DFT results

Compound & Symmetry & Functional & Remark & Result & measured \\
\hline
ZrW2O8 & C2/m & DFT-LDA & - & calculated E$_g$ 3.31 eV & ZrW2O8 (P213): band gap = 4.0 eV \\
PdSn2 & Pnnm & BEEF-vdW & without LO-TO splitting & ω$_{max}$(Γ) 168 1/cm & - \\